compound & space group & system & experiment & method & remark & result \\
\hline
Mg$_7$FeO$_8$ & Fm$\bar{3}$m, no. 225 & - & - & r²SCAN+U & - & net moment 0.00 μB per atom \\
Mg$_{25}$SnSe$_{27}$ & Imm2, no. 44 & - & - & hybrid DFT (HSE06) & - & calculated band gap 0.97 eV \\
Ni8Si16H & Imm2 & no spin & - & DFT (r2SCAN) & - & energy of formation -0.26 eV per atom \\
Sc12Co2OsSi2Sb & Immm & - & - & DFT (r2SCAN) & - & energy of formation -0.54 eV per atom \\
HfVAlC & P6$_3$mc, no. 186 & neutral carbon vacancy defect, at the C-rich extreme & - & DFT (PBEsol) & - & defect formation energy 3.05 eV \\
Ca$_4$Ge$_2$S$_3$ & P6$_3$/mmc, no. 194 & - & - & r²SCAN+rVV10 & - & volume 23.1 Å³ per atom \\
Ca$_5$Pd$_2$Au & I4/mcm, no. 140 & - & - & DFT (r2SCAN) & - & density 4.76 g/cm³; energy above competing phases -4 meV/atom; cohesive energy 3.39 eV/atom; states at Fermi level 0.62 per eV per atom \\
TaIr$_2$ & Pnma, no. 62 & - & - & DFT-LDA & - & volume 14.8 Å³ per atom \\
Cs$_2$Ni$_5$Co$_2$O$_6$(AsO$_4$)$_2$ & P$\bar{1}$, no. 2 & - & - & r²SCAN+U+rVV10 & the magnetic order is undecided & largest atomic moment 1.69 μB; magnetisation 0.21 T; lead of parallel spins over the best other order -28 meV per magnetic atom \\
MnHfO$_3$ & R3c, no. 161 & - & - & r²SCANh & - & calculated band gap 4.25 eV \\
Mg$_2$GeTe$_4$ & Fd$\bar{3}$m, no. 227 & - & - & r²SCAN+rVV10 & - & shear modulus 13 GPa; Young's modulus 37 GPa \\
Zr2Cu2Zn15 & R-3m & (10-11) surface & - & DFT (r2SCAN) & - & surface energy 1.35 J/m² \\
Li7NbO6 & R3 & neutral O vacancy, O-rich & - & DFT (r2SCAN) & - & defect formation energy 6.87 eV \\
ordered Cd$_{0.125}$Zn$_{0.875}$P$_2$ & C2, no. 5 & - & - & G₀W₀@r²SCAN & - & calculated band gap by G0W0 2.15 eV \\
copper indium selenide & C2/c, no. 15 & - & CuInSe2 (I-42d): volume = 24.26 Å³/atom (diffraction) & r²SCAN+rVV10 & - & volume 24.8 Å³ per atom \\
LiPaO$_3$ & I4$_1$/amd, no. 141 & - & - & r²SCAN+rVV10 & - & bulk modulus 159 GPa \\